Computed values

Experiment gives bulk AgSbS2 (miargyrite, monoclinic, Cc) a band gap of 1.72 eV (powder, diffuse reflectance spectroscopy). HSEsol+SOC predicts that the (1 0 0) surface plane of AgSbS₂ (silver antimony sulfide) (Pnma, orthorhombic) (slab thickness = 12.3 Å) has a calculated smallest direct gap of 1.267 eV.

HSE06 hybrid DFT predicts that a free-standing 2D crystal of Cu₂CrSe₄ (P4̄2m, tetragonal) (1-layer-thick film) has a calculated smallest direct gap of 1.390 eV.

r2SCAN meta-GGA gives NaGeBiTe3 (P3m1) a calculated smallest direct gap of 1.365 eV.

HSE06 hybrid DFT gives K2Li2SnTe4 (Fmm2) a calculated smallest direct gap of 1.925 eV and a hole mass (harmonic mean over directions) of 0.625 m_e.